Compound & Space group & System & Functional & Remark & Result & lab value \\
\hline
NbSe4W & P-6m2 & neutral missing W atom, 24-atom simulation cell & GFN1-xTB (tight binding) & - & density of states within about 0.4 eV of the Fermi level 0.895 states/eV per atom & - \\
ordered Mg0.5Zn0.5Se & P3m1 & substitutional As on the Se site (next to 1 Mg and 3 Zn), 1/18 substitution & PBE+D3(BJ) & doubtful: the moment doesn't fit the electron count, so bands are partly filled on this k-mesh & calculated widest gap near the Fermi level 1.356 eV; calculated gap between filled and empty levels 0.000 eV & - \\
CN2Ti3 & Cmmm & (010) surface, 19.1 Å thick film & r2SCAN & - & surface energy 1.66 J/m² & - \\
BrIPb & R3m & - & LDA & - & volume 35.9 Å³ per atom & - \\
O2PbSn & P2_1/m & 2D sheet, 1-layer & rev-vdW-DF2 & - & cleavage energy 0.36 J/m² & - \\
CoRh & - & (100)-oriented film, thickness ≈ 8 Å, indexed as {0001} in the underlying hexagonal cell, Ru substituted for the outermost Co & PBEsol & - & work function 5.36 eV & - \\
AlBIn2N4 & I-4 & (100) surface, 11.4 Å thick film & r2SCAN & - & surface energy 2.51 J/m² & - \\
AsO8PSc2 & I-4m2 & - & PBE & - & volume 11.4 Å³ per atom & - \\
wurtzite SeZn & - & - & LDA & - & volume 21.8 Å³ per atom & volume 22.39 Å³/atom (diffraction) \\
LaIn3 & Pm-3m & Ca substituting for La, 1 in 8 & PBE & - & density of states within about 0.4 eV of the Fermi level 0.480 states/eV per atom & - \\
H3ISr2 & P-3m1 & (11-20) surface, 8.5 Å thick film & r2SCAN & - & ionization potential 4.05 eV & - \\
ordered W0.25Mo0.75S1.5Se0.5 & P-6m2 & neutral missing Mo atom (site 1 of 2), 36-atom supercell, referenced to the pure elements & PBE+D3(BJ) & - & defect formation energy 6.80 eV & - \\